Simulation summary

When Zn2SSe (space group R3m, no. 160) is calculated with Stillinger-Weber (force field), the volume per atom is 21.4 Å^3/atom.

We ran PBEsol on γ-Mg2SiO4 and found that its lowest ω_opt(Γ) (< 0 if imaginary) is 201.9 1/cm, its mean high-frequency relative permittivity is 3.059, its n_avg (long-wavelength limit, mean over directions) is 1.749 and its birefringence n∥ − n⊥ relative to the optic axis is 0.000. Experiment gives Mg2SiO4 (forsterite, Pnma) a size of the birefringence of 0.035 (at 589 nm). Experiment gives Mg2SiO4 (olivine) a refractive index of 1.651 (at 589 nm, mean index).

When Zr3TiO8 (space group P-43m, no. 215) ((001) in-plane biaxial strain of +2.4%) is calculated with r2SCAN, the E(ε) − E(0) is 15.53 meV/atom and the average in-plane normal stress (+ tensile, − compressive) is 9.477 GPa.

When GdAu2Si2 (space group P4/nmm, no. 129) is calculated with PBEsol, the volume per atom is 18.4 Å^3/atom. When GdAu2Si2 (I4/mmm) is measured, the volume is 18.30 Å³/atom (diffraction).

We ran r2SCAN on Mg2AsBiO6 (space group R3, no. 146) and found that its ρ is 6.276 g/cm^3, its ⟨dNN⟩ is 1.930 Å, its lattice constant a is 5.228 Å, its c-axis lattice parameter is 14.37 Å and its ⟨dNN⟩ (As site, 6-fold coordination) is 1.864 Å.

We ran HSE12 on Cs2BaPb2Te4 (space group C2/m, no. 12) and found that its calculated Eg^dir is 1.603 eV.

We ran HSE06 on Fe3Pt2PdNi6 (space group Pmm2, no. 25) and found that its total magnetic moment per atom is 1.37 Bohr magnetons per atom.

When FeAs (space group I41md, no. 109) is calculated with MS1, the total magnetic moment per atom is 0.81 Bohr magnetons per atom.

We ran r2SCAN on Au5BiS4 (space group P-1, no. 2) (remark: doubtful: it includes the strain energy of another functional's geometry) and found that its enthalpy of formation is -0.09 eV per atom.

When CdGe2 (space group R-3m, no. 166) is calculated with PBEsol, the second-order elastic constant C13 is 42.08 GPa, the second-order elastic constant C33 is 84.97 GPa, the second-order elastic constant C44 is 11.17 GPa, the polycrystalline Poisson's ratio ν (Hill average) is 0.354, the vL (polycrystal) is 3.470 km/s and the polycrystalline shear wave velocity is 1.651 km/s.

We ran r2SCAN on Ba2LaBiO6 (space group C2/m) and found that its GH is 43.33 GPa, its VRH-averaged elastic modulus E is 115.4 GPa, its polycrystalline Poisson's ratio ν (Hill average) is 0.332, its vL (polycrystal) is 4.965 km/s and its polycrystalline shear wave velocity is 2.489 km/s.

We ran LDA on MgCoPI (space group Pmm2, no. 25) and found that its total magnetic moment per atom is 0.52 Bohr magnetons per atom.

We ran HSE06 on ScP (space group P-6m2, no. 187) (+3% [11-20] uniaxial strain, lateral dimensions fixed) and found that its calculated band-gap energy is 0.00 eV. As measured, unstrained ScP (Fm-3m) has a band gap of 1.1 eV.

When Ge4Se3Te (space group Pm) (+1.6% uniaxial strain along [010]) is calculated with rev-vdW-DF2, the directional harmonic mean hole mass ⟨1/mh*⟩⁻¹ is 0.324 mₑ, the E(ε) − E(0) is 0.921 meV/atom and the tension-positive uniaxial stress is 0.732 GPa.

We ran LDA on ScCd3AlO6 (space group R3m, no. 160) (remark: doubtful: it includes the strain energy of another functional's geometry) and found that its enthalpy of formation is -2.26 eV per atom.

When LaPt3 (space group Pm-3m, no. 221) is calculated with PET-OMat-S (machine-learned potential), the volume per atom is 19.0 Å^3/atom. Experiment gives it a volume of 16.91 Å³/atom (diffraction).

When As2O3 (space group R3m, no. 160) is calculated with rVV10 (remark: doubtful: it relaxed to a cell whose proportions differ from the given one's by over 8%), the calculated Eg^dir is 2.467 eV. Experiment gives As2O3 (monoclinic, P21/c) a band gap of 4.0 eV.

When α-TiPd (-2.4% uniaxial strain parallel to [100]) is calculated with PBEsol, the volume per atom is 15.0 Å^3/atom. As measured, unstrained TiPd (Pm-3m) has a volume of 16.08 Å³/atom (diffraction).

We ran PBE0 on Au3AsS4 (space group Pmn21, no. 31) (remark: doubtful) and found that its calculated Eg^dir is 1.095 eV.

We ran r2SCAN on In2AlN3 (space group P3m1) and found that its lattice constant a is 3.390 Å, its c-axis lattice parameter is 16.69 Å, its ρ is 5.970 g/cm^3, its ⟨dNN⟩ is 2.017 Å, its minimum first-shell coordination distance d_min of N is 1.861 Å and its longest center-to-vertex distance in the N coordination polyhedron is 2.190 Å.

When Ca2SnO4 (space group Pbam, no. 55) ((100) in-plane biaxial strain of +2%) is calculated with PET-MAD-S 1.6 (machine-learned potential), the E(ε) − E(0) is 7.903 meV/atom and the average in-plane normal stress (+ tensile, − compressive) is 4.753 GPa.

When CaAgTeF (space group P4/nmm, no. 129) (+0.5% uniaxial strain parallel to [001]) is calculated with HSE06, the average electron effective mass is 0.24 mₑ.

When Hf2Zr2CN3 (space group R-3m, no. 166) is calculated with PET-MAD-S 1.6 (machine-learned potential), the enthalpy of formation is -1.76 eV per atom.

We ran r2SCAN on Ca2Pd6Ga (space group C2/m, no. 12) and found that its lattice constant a is 9.709 Å, its unit cell dimension b is 5.663 Å, its c-axis lattice parameter is 6.106 Å, its ρ is 8.061 g/cm^3, its ⟨dNN⟩ is 2.587 Å and its β (conventional cell) is 104.6 °.